First-principles data

TPSS gives Sr2Cu2SSeF2 (P4mm) an average volume per atom of 17.6 Å3/atom.

r2SCAN+SOC predicts that MgAu2Al (P4/mmm) has an electronic DOS in a window of about ±0.2 eV centered on the Fermi energy of 0.239 states/eV per atom and an average band velocity magnitude at E_F of 11.48 10⁵ m/s.

HSE06 gives tetragonal TaGe₂ (#140) a calculated energy gap of 0.00 eV. Measurements on TaGe2 (phase not stated) find a band gap of 0 eV (metallic, no gap).

r²SCAN gives La3CuGe3 (Imm2) (-1% biaxial strain in the (001) plane) an a of 4.149 angstrom, a cell length b of 4.424 angstrom, a cell parameter along the c axis of 18.80 angstrom, a density ρ of 6.718 g/cm^3, a mean nearest-neighbour (NN) spacing of 2.742 angstrom and a minimum first-shell distance around Ge of 2.365 angstrom.

WC predicts that cubic Zr₃Zn (#221) has an average volume per atom of 19.8 Å3/atom.

r2SCAN+D3(BJ)+SOC predicts that rhombohedral Zr₂C (#166) has an average volume per atom of 17.1 Å3/atom.

PBEsol predicts that tetragonal ordered Sc₀.₂Ga₀.₈N (#87) (remark: doubtful) has a harmonic mean of the directional hole effective masses of 0.526 m₀.

DD-PBE0 gives tetragonal Ba₂InO₃F (#129) ((001) biaxial strain, ε = +1%) a calculated minimum direct energy gap of 5.292 eV.

PBEsol gives orthorhombic ordered Cs₀.₅Rb₁.₅Te₀.₂₅Se₀.₇₅ (#42) an ε(0) of 6.4.

EAM (force field) predicts that TiFe2Co2Au (Imm2) has a bulk modulus of 182 GPa.

PBEsol predicts that rhombohedral Ge₃Si₁₁ (#160) ([11̄00] axis strained uniaxially by +1.6%) has a calculated minimum direct energy gap of 0.977 eV.

HLE17 gives LiHfIrSn (F-43m) (remark: doubtful) an average electron effective mass of 0.61 m₀.

HSE06 gives orthorhombic Ag₄Al₃ (#71) ((001) biaxial strain, ε = -1%) an average volume per atom of 16.4 Å3/atom.

GW (G0W0@PBEsol) predicts that tetragonal B₃As₂Sb (#119) ((001) biaxial strain, ε = +1%) has a calculated energy gap of 1.28 eV.

LDA gives monoclinic Mg₂V₂O₇ (#12) ((100) biaxial strain, ε = -1%) an E_strain of 1.285 meV/atom and a ⟨σ_∥⟩ (tension positive) of -1.752 GPa.

PBEsol predicts that KAuO2 (C2/m) has an average electron effective mass of 0.85 m₀.

r²SCAN predicts that orthorhombic Mg₂BiAsO₆ (#63) has a calculated energy gap of 4.08 eV.

r²SCAN gives monoclinic Mg₂Si₂GeO₈ (#5) a harmonic mean of the directional hole effective masses of 2.842 m₀.

HSE06 predicts that orthorhombic BaPtO₃ (#63) has a ΔE_f of -1.44 eV per atom.

r2SCAN+SOC gives orthorhombic ordered Ba₀.₇₅Sr₀.₂₅ (#65) a calculated energy gap of 0.00 eV.

HSE06 gives Zr2NTe (P63/mmc) a ΔE_f of -1.30 eV per atom.

r²SCAN gives rhombohedral Bi₄Se₃ (#166) (in the unit cell of Bi₄Te₃) a calculated energy gap of 0.00 eV.

r²SCAN gives rhombohedral ScSbFe₂O₆ (#146) (remark: not the ground state) an average volume per atom of 11.3 Å3/atom.

vdW-DF3-opt1 predicts that tetragonal Ca₃Al (#123) (in the unit cell of Ca₃Mg) has an average band velocity magnitude at E_F of 2.328 10⁵ m/s.

r²SCAN predicts that vacancy-ordered layered perovskite Cs₃Bi₂Br₉ has an average volume per atom of 39.7 Å3/atom. Measurements on Cs3Bi2Br9 (P-3m1) find a volume of 38.79 Å³/atom (diffraction).

PET-MAD-S 1.6+D3(BJ) (machine-learned potential) predicts that SrRu2O6 (P-31m) (-1.5% biaxial strain in the (0001) plane) has an average volume per atom of 13.3 Å3/atom.

GFN1-xTB (tight binding) gives rhombohedral Ti₃O (#167) an average volume per atom of 14.0 Å3/atom. When Ti3O (P-31c) is measured, the volume is 13.72 Å³/atom (diffraction).

r²SCAN predicts that TaSi5C4Ge2 (P3m1) has a ΔE_f of 0.18 eV per atom.

LDA predicts that Cd2HgS3 (P63mc) has a ΔE_f of -0.53 eV per atom.

DSH predicts that monoclinic Rb₂AcLaSe₄ (#10) (in the unit cell of K₂AcLaSe₄) has a calculated minimum direct energy gap of 3.846 eV.

HSE06 gives monoclinic YScInN₃ (#10) a calculated energy gap of 2.13 eV.

r2SCAN+SOC predicts that trigonal Ta₅Mo (#164) has a calculated energy gap of 0.00 eV.